Computed values

Task: estimate the r2SCAN result for SnCa3O4 in #12.
Answer: volume 15.2 Å³/atom

Q: What does r2SCAN give for a (310) slab of AlTi8C4 in #87?
A: The work function is 3.73 eV.

Task: estimate the r²SCAN+U result for MnFe3O2(PO4)2 in C2.
Answer: largest atomic moment 4.18 μB, magnetisation 0.00 T and lead of parallel spins over the best other order -87 meV per magnetic atom

As measured, HBO2 (P21/c) has a volume of 8.79 Å³/atom (183 K, diffraction).
Task: estimate the r²SCAN+rVV10 result for HBO2 in #19.
Answer: volume 6.9 Å³/atom

Q: What does r2SCAN give for ScW2Ge in I41/amd?
A: The formation energy is -0.24 eV/atom.

Q: What does r²SCAN+U give for InFe3O6 in #8?
A: The largest atomic moment is 3.88 μB, the magnetisation is 0.52 T and the lead of parallel spins over the best other order is -134 meV per magnetic atom.

Task: estimate the HSE06 result for B24C3O2 in #8.
Answer: computed band gap 3.42 eV

Task: estimate the r²SCAN+rVV10 result for Nb4S5 in #160.
Answer: formation energy -1.22 eV/atom